Computed values

Within r2SCAN0, tetragonal Ba₂Ca₂As₂O [I4/mmm, tetragonal] is found to have a calculated direct gap Eg,dir of 1.995 eV.

trigonal RbPbIrH₆ [P3m1, trigonal] was studied in LDA, where its direction-averaged hole mass mh (harmonic mean) equals 1.199 m_e.

aluminum arsenide (AlAs) (+3% [110] uniaxial strain, lateral dimensions fixed) was studied in r2SCAN, where its static dielectric constant κ equals 10. Measurements on unstrained AlAs (zincblende, F-43m) find a static permittivity of 10.06.

Within HISS, zircon-type bismuth vanadate (biaxially strained by +2.25% in the (001) plane) (remark: without LO-TO splitting) is found to have a highest phonon wavenumber at q = 0 (without LO–TO splitting) of 920 1/cm. Experiment gives unstrained BiVO4 (I41/amd) a highest zone-centre phonon of 858 cm⁻¹ (Raman).

Within PBEsol, NbS [P-6m2] (+1% biaxial strain in the (10-10) plane) is found to have a volume of 15 Å³/atom. Experiment gives unstrained NbS (P-6m2) a volume of 15.55 Å³/atom (diffraction).

Within DD-RSH-CAM, tetragonal HfThCl₈ [I4̄m2, tetragonal] (biaxially strained by +0.5% in the (110) plane) is found to have a calculated direct gap Eg,dir of 5.895 eV.

tetragonal WMoSn [I4/mmm, tetragonal] (biaxially strained by -0.5% in the (001) plane) was studied in CHGNet 0.3.0 (machine-learned potential) (remark: doubtful: it relaxed to a cell whose proportions differ from the given one's by over 8%), where its lowest optical phonon frequency at Γ (imaginary shown as negative) equals 36.01 1/cm.

monoclinic Y₂Ag₂Se₃S [Cm, monoclinic] was studied in MACE-MPA-0 (machine-learned potential), where its volume equals 26 Å³/atom.

InGaAl2N4 [I-4] was studied in PBEsol (remark: without LO-TO splitting), where its highest phonon wavenumber at q = 0 (without LO–TO splitting) equals 707 1/cm.

Within HSE06, cubic AgMgRhH₆ [F4̄3m, cubic] is found to have a calculated direct gap Eg,dir of 4.445 eV.

Ag5Zn [Pmmm] was studied in MACE-MPA-0 (machine-learned potential), where its lowest optical phonon frequency at Γ (imaginary shown as negative) equals 37.96 1/cm.

cubic PdAl₂ [Fm3̄m, cubic] ((001) biaxial strain, ε∥ = +3.6%, ε⊥ = 0) was studied in MEAM (force field), where its lowest optical phonon frequency at Γ (imaginary shown as negative) equals 181.6 1/cm.

CaMg7Se8 [F-43m] was studied in r2SCAN, where its volume equals 27 Å³/atom.

Within r2SCAN, Rb2SeCl4IBr [I4mm] (-1.2% biaxial strain in the (110) plane) is found to have an εzz (z normal to the (110) plane) of 0.998 %.

Within PET-OMat-S+D3(BJ) (machine-learned potential), orthorhombic Cd₂HgS₂Te [Imm2, orthorhombic] is found to have a formation energy of -0.4 eV atom⁻¹.

tetragonal Sr₂MnO₄ [I4/mmm, tetragonal] (biaxially strained by +1.2% in the (100) plane) was studied in HSE06 (remark: not the ground state), where its volume equals 13 Å³/atom. Experimentally, unstrained Sr2MnO4 (I4/mmm) has a volume of 12.80 Å³/atom (diffraction).

Within r2SCAN, tetragonal NiAu₂Zn [P4/mmm, tetragonal] is found to have a formation energy of -0.1 eV atom⁻¹.

Within PBEsol+D3, tetragonal zinc tin antimonide (ZnSnSb₂) [I4̄2d, tetragonal] (biaxially strained by +1.5% in the (110) plane) is found to have a strain energy per atom of 4.144 meV atom⁻¹ and an average in-plane stress (tensile positive) of 1.438 GPa.

Within BEEF-vdW, Pt2SSe3 [P-3m1] (remark: doubtful: it relaxed to a cell whose proportions differ from the given one's by over 8%) is found to have a lowest optical phonon frequency at Γ (imaginary shown as negative) of 83.50 1/cm.

wurtsalt ZnZrN₂ [P3m1, trigonal] (biaxially strained by -1.5% in the (0001) plane) was studied in SCAN, where its volume equals 12 Å³/atom.

Rh2ZnAl [Fm-3m] (-1% uniaxial strain along [001]) was studied in HSE06, where its DOS within ~0.2 eV of EF equals 0.216 states/eV per atom, its ⟨vF⟩ equals 10.12 10⁵ m/s, its strain energy per atom equals 0.997 meV atom⁻¹ and its uniaxial stress (tension positive) equals -2.454 GPa.

Within r2SCAN, orthorhombic Pt₂Ge₃SeTe₄ [Imm2, orthorhombic] is found to have a DOS within ~0.2 eV of EF of 0.396 states/eV per atom.

Within PET-OMat-S (machine-learned potential), rhombohedral Pb₃Sn₂SeTe₄ [R3̄m, rhombohedral] (biaxially strained by +1.6% in the (112̄0) plane) is found to have a strain energy per atom of 3.666 meV atom⁻¹ and an average in-plane stress (tensile positive) of 1.052 GPa.

Within BLYP+SOC, tetragonal Fr₂GeCl₄ [I4/mmm, tetragonal] is found to have a formation energy of -1.5 eV atom⁻¹.

Within rVV10, rock-salt lead selenide [Fm3̄m, cubic] is found to have a volume of 31 Å³/atom. When PbSe (Fm-3m) is measured, the volume is 28.67 Å³/atom (298 K, diffraction).

Within PBEsol, CuAl3P2Se2 [P-4m2] is found to have a second-order elastic constant C13 of 63.82 GPa, a second-order elastic constant C33 of 109.9 GPa, a second-order elastic constant C44 of 45.79 GPa, a ν (Hill average) of 0.306, a vL (polycrystal) of 5.938 km/s and a polycrystalline transverse sound velocity of 3.139 km/s.

rhombohedral In₂B₅N₆P [R3m, rhombohedral] (in the unit cell of Ga₂B₅N₆P) was studied in HSE06, where its DOS within ~0.4 eV of EF equals 0.093 states/eV per atom.

CdGaAsS [R3m] was studied in LDA (remark: without LO-TO splitting), where its highest phonon wavenumber at q = 0 (without LO–TO splitting) equals 327 1/cm.

Within r2SCAN+SOC, tetragonal Pt₂Pd₃Li [P4/mmm, tetragonal] is found to have a volume of 14 Å³/atom.

Within r2SCAN, tetragonal Pb₅Au₂O₈ [I4/mmm, tetragonal] (in the unit cell of Ba₅Au₂O₈) is found to have a mean nearest-neighbor separation of 2.240 Å and a mean bond length between the Pb site and its 8 nearest neighbours of 2.834 Å.

Within r2SCAN, trigonal InAl₅P₄Bi₂ [P3m1, trigonal] is found to have a formation energy of -0.3 eV atom⁻¹.

Within HISS, tetragonal K₂CaMgAs₂ [P4̄m2, tetragonal] (remark: without LO-TO splitting) is found to have a highest phonon wavenumber at q = 0 (without LO–TO splitting) of 260 1/cm.